Si$_{6}$CSn$_{4}$Ge [P1, no. 1]
functional: PET-OMAD-S (machine-learned potential)
average volume per atom: 22 Å³/atom

K$_{2}$PdF$_{6}$ [P-3m1, no. 164]
functional: BLYP
average volume per atom: 16 Å³/atom
observed: volume = 14.68 Å³/atom (diffraction)

Hf$_{2}$Nb$_{2}$Zn [I4/mmm, no. 139]
functional: PET-OMat-S (machine-learned potential)
average volume per atom: 19 Å³/atom

Sc$_{2}$RhZn [P4/mmm, no. 123]
functional: DFT-PBEsol
average volume per atom: 17 Å³/atom